DFT results

formula & space group & system & theory & remark & result & expt. \\
\hline
NaBiS2 & R-3m & at 4.5 GPa & DFT-PBEsol & - & K$_{0}$ 64 GPa & - \\
magnesium silver bismuth antimonide (Mg$_{4}$AgBi$_{2}$Sb$_{3}$) & Pm & - & revTPSS & - & calculated band-gap energy 0.00 eV & - \\
Ge3N2O3 & Cmc21 & - & WC & - & formation energy per atom -0.91 eV/atom & - \\
Cu2CdSnO4 & P-3m1 & - & DFT-HSE06 & - & highest spin moment of any atom 0.215 μ_B & - \\
copper barium fluoride (CuBaF$_{3}$) & Pm$\bar{3}$m & - & SevenNet-0 (machine-learned potential) & - & shear modulus (VRH average) 13.89 GPa; VRH-averaged elastic modulus E 39.05 GPa; single-crystal elastic constant C11 99.44 GPa; single-crystal elastic constant C12 53.89 GPa; single-crystal elastic constant C44 9.86 GPa; Poisson's ratio from the Hill-averaged bulk and shear moduli 0.406 & - \\
carbon & R$\bar{3}$m & biaxial ε$_{∥}$ = -1%, (0001) plane & rev-vdW-DF2 & - & cell volume per atom 8.8 Å^3/atom & unstrained C (Fd-3m): volume = 5.67 Å³/atom (293 K, diffraction) \\
Ti-Rh-Co compound Ti$_{2}$Rh$_{3}$Co$_{3}$ & P$\bar{4}$m2 & biaxial ε$_{∥}$ = +1%, (001) plane & DFT-PBE & - & a 3.755 Å; lattice constant c 7.395 Å; mass density 9.255 g/cc; average nearest-neighbor distance 2.605 Å; shortest Ti–neighbor distance in the first coordination shell 2.588 Å; maximum first-shell Ti–neighbour separation r$_{max}$ 2.683 Å & - \\
magnesium titanate & P4mm & - & DFT-PBE & - & lowest zone-centre optic mode frequency (negative when imaginary) 103.2 cm^-1 & - \\
niobium arsenide & P$\bar{6}$m2 & - & DFT-r2SCAN & - & cell volume per atom 17.6 Å^3/atom & NbAs (I41md): volume = 17.39 Å³/atom (diffraction) \\
K2HgO2 & I4/mmm & -3% biaxial strain in the (110) plane & CHGNet 0.3.0 (machine-learned potential) & - & E(ε) − E(0) 9.479 meV atom⁻¹; average in-plane normal stress (+ tensile, − compressive) -2.329 GPa & - \\
ScBN$_{2}$ & P3m1 & fixed AlBN$_{2}$ cell & DFT-PBEsol & - & ε$_{s}$ 15.6 & - \\
breathing pyrochlore Cr$_{4}$GaCuS$_{8}$ & - & [111] axis strained uniaxially by +1% & DFT-PBE & - & highest spin moment of any atom 2.676 μ_B; E(ε) − E(0) 0.620 meV atom⁻¹ & unstrained Cr4GaCuS8 (F-43m): ordered moment = 2.47 μB (for Cr, 2 K, powder neutron diffraction) \\
TiTaW2Co12 & Amm2 & +0.75% biaxial strain in the (001) plane & EAM (force field) & - & E(ε) − E(0) 1.351 meV atom⁻¹; average in-plane normal stress (+ tensile, − compressive) 2.312 GPa & - \\
tin lead telluride (SnPb$_{3}$Te$_{4}$) & Pm$\bar{3}$m & - & DFT (LDA) & doubtful & v$_{L}$ (polycrystal) 3.348 km s⁻¹; aggregate shear-wave velocity V$_{S}$ 1.974 km s⁻¹; θ$_{D}$ from the mean sound velocity 205.9 K & - \\
WTi3CN3 & #156 & uniaxial strain ∥ [11-20]: +0.5% & DFT-PBE & - & calculated band-gap energy 0.00 eV & - \\
lithium cadmium fluoride (LiCdF$_{3}$) & Pm$\bar{3}$m & - & DFT-PBEsol & doubtful & harmonic average of the effective mass of holes over crystal directions 0.973 m_0 & - \\